Calculated properties

Q: What does GFN1-xTB (tight binding) give for the titanium molybdenum selenide TiMoSe4 (P-6m2, No. 187) (remark: doubtful: it relaxed to a cell whose proportions differ from the given one's by over 8%)?
A: The mean atomic volume is 19.8 Å³ per atom.

Q: What does Vashishta (force field) give for wurtzite SiC (+1% uniaxial strain along [0001], other dimensions held)?
A: The energy relative to the unstrained structure is 1.179 meV/atom and the uniaxial stress σ (positive in tension) is 3.720 GPa.

As measured, HgTe (F-43m) has a density of 8.12 g/cm³ (zincblende, 300 K) and a = 6.43 Å (zincblende, 298 K).
Task: estimate the PBEsol result for the mercury telluride HgTe (F-43m, No. 216).
Answer: density 7.902 g/cm3, average distance from each atom to its closest neighbor 2.819 Å, a-axis lattice constant 6.510 Å and minimum nearest-neighbour distance for Hg 2.819 Å

Task: estimate the PBEsol result for the hafnium titanium niobium silicide HfTi2NbSi8 (Amm2, No. 38).
Answer: average DOS within approximately ±0.4 eV of the Fermi level 0.339 states/eV per atom

Q: What does LDA give for the Ba-Al compound BaAl4 (I4/mmm, No. 139) (+3% biaxial strain in the (001) plane)?
A: The (001) out-of-plane strain is -2.337 %.

Task: estimate the PBE0 result for cubic perovskite KNbO3.
Answer: calculated minimum direct band gap 4.162 eV

Task: estimate the PET-OMat-S (machine-learned potential) result for the manganese chromium cobalt boride MnCr2CoB2 (Cm, No. 8).
Answer: mean atomic volume 9.0 Å³ per atom

Task: estimate the LDA result for the magnesium zinc oxide MgZnO2 (P3m1, No. 156) (+1% biaxial strain in the (0001) plane).
Answer: reciprocal of the direction-averaged inverse hole effective mass 0.918 m₀, energy relative to the unstrained structure 1.348 meV/atom and mean in-plane stress σ∥ (positive = tensile) 1.992 GPa

Q: What does PBE+U give for Cr3NiP4O16 (Pm)?
A: The total magnetic moment per atom is 0.42 μB/atom.

Q: What does PBE give for the Lu-Fe-Ni-Al compound Lu3Fe6Ni2Al (P6_3/mmc, No. 194)?
A: The formation energy is -0.23 eV per atom.

Q: What does HSE06 give for antifluorite Li2Se (+0.5% biaxial strain in the (110) plane)?
A: The calculated minimum direct band gap is 4.253 eV.

Q: What does PBEsol give for Sc5InN6 (C2/m)?
A: The reciprocal of the direction-averaged inverse hole effective mass is 0.457 m₀.

Measurements on CdZn3O4 (alloy, P63mc) find a band gap of 2.46 eV (film, near-band-edge luminescence).
Task: estimate the LDA result for the cadmium zinc oxide CdZn3O4 (C2/m, No. 12) (on the lattice of MgZn3O4).
Answer: calculated minimum direct band gap 0.848 eV

Q: What does PET-OMat-S (machine-learned potential) give for Sn3Si5C4 (P3m1, No. 156)?
A: The elastic modulus C11 is 160.4 GPa, the elastic modulus C12 is 60.67 GPa, the elastic modulus C13 is 46.57 GPa, the elastic modulus C33 is 112.7 GPa and the elastic modulus C44 is -95.09 GPa.

When CdI2 (P3m1) is measured, the volume is 35.47 Å³/atom (diffraction).
Task: estimate the LDA result for the cadmium iodide CdI2 (R-3m, No. 166).
Answer: mean atomic volume 33.7 Å³ per atom

Task: estimate the r2SCAN result for the lanthanum bismuth gallium oxide LaBiGa2O6 (I-42m, No. 121).
Answer: mean atomic volume 11.6 Å³ per atom

Q: What does r2SCAN give for the gallium aluminum phosphide Ga5AlP6 (C222, No. 21) (+2.4% biaxial strain in the (001) plane)?
A: The distance from Ga to its farthest first-shell neighbor is 2.386 Å and the (001) out-of-plane strain is -2.130 %.

Task: estimate the PBEsol result for the Pd-Pt-Al compound PdPt5Al6 (C2/m, No. 12).
Answer: density 12.05 g/cm3, average distance from each atom to its closest neighbor 2.621 Å, a-axis lattice constant 8.620 Å, cell length b 6.145 Å, lattice parameter c 6.839 Å and ∠(a, c) of the conventional cell 108.8 °

Q: What does PBE give for the Au-Cd-Sn compound Au10CdSn (C2, No. 5) (-0.75% biaxial strain in the (001) plane)?
A: The average DOS within approximately ±0.4 eV of the Fermi level is 0.314 states/eV per atom, the energy relative to the unstrained structure is 1.160 meV/atom and the mean in-plane stress σ∥ (positive = tensile) is -0.927 GPa.

Task: estimate the PBEsol result for La8N4S3Se3 (Pm, No. 6).
Answer: mean atomic volume 24.4 Å³ per atom

Measurements on Si (Cmcm) find a = 3.818, b = 10.692, c = 12.637 Å (powder X-ray diffraction, on the paper's own axes) and a density of 2.163 g/cm³ (Si24).
Task: estimate the PBE result for open-framework Si (Si24).
Answer: a-axis lattice constant 3.854 Å, cell length b 10.75 Å, lattice parameter c 12.75 Å, density 2.119 g/cm3, average distance from each atom to its closest neighbor 2.354 Å and shortest Si–neighbor distance in the first coordination shell 2.349 Å

Q: What does LDA give for NbS2 (P-3m1)?
A: The average DOS within approximately ±0.2 eV of the Fermi level is 0.516 states/eV per atom and the mean Fermi speed is 5.095 10⁵ m/s.

Experimentally, unstrained Cs2AgBiCl6 (double perovskite, Fm-3m) has a band gap of 2.77 eV.
Q: What does PW91 give for elpasolite Cs2AgBiCl6 (-3.6% biaxial strain in the (111) plane)?
A: The calculated energy gap is 1.65 eV.

Q: What does PET-MAD-S 1.6 (machine-learned potential) give for BaAl2HfO6 (P4/mmm)?
A: The lowest zone-centre optic mode frequency (negative when imaginary) is -230.4 cm^-1.

Q: What does PBE give for RbKZn2F6 (Fm-3m)?
A: The formation energy is -2.53 eV per atom.

In the lab, BN (phase not stated) shows a density of 2.25 g/cm³ (ceramic, 0 to 5% porosity).
Task: estimate the PBEsol result for BN (Fm-3m).
Answer: density 3.898 g/cm3, average distance from each atom to its closest neighbor 1.742 Å, a-axis lattice constant 3.484 Å and mean distance d_avg of the 6 nearest atoms from the B site 1.742 Å

Q: What does PBEsol give for the gallium aluminum nitride GaAl3N4 (P-4m2, No. 115) (at 5 GPa)?
A: The volumetric change is -2.371 %.

Task: estimate the r2SCAN result for CSi3 (R3m) (-1.2% biaxial strain in the (0001) plane).
Answer: calculated energy gap 0.00 eV

Q: What does PBEsol give for In2AsP (P-4m2, No. 115) (-2.4% biaxial strain in the (001) plane)?
A: The energy relative to the unstrained structure is 8.218 meV/atom and the mean in-plane stress σ∥ (positive = tensile) is -2.105 GPa.

Q: What does MACE-MPA-0 (machine-learned potential) give for the indium gallium aluminum nitride In2GaAlN4 (P3m1, No. 156)?
A: The mean atomic volume is 13.5 Å³ per atom.

Q: What does PBEsol give for the Nb-Mn-Co-Al compound NbMnCoAl (F-43m, No. 216) (-1.5% biaxial strain in the (001) plane, other dimensions held)?
A: The energy relative to the unstrained structure is 9.810 meV/atom and the mean in-plane stress σ∥ (positive = tensile) is -8.280 GPa.

Q: What does vdW-DF give for Pt5Ni3Ge2Si6 (Pm, No. 6) (remark: doubtful: it includes the strain energy of another functional's geometry)?
A: The formation energy is -0.36 eV per atom.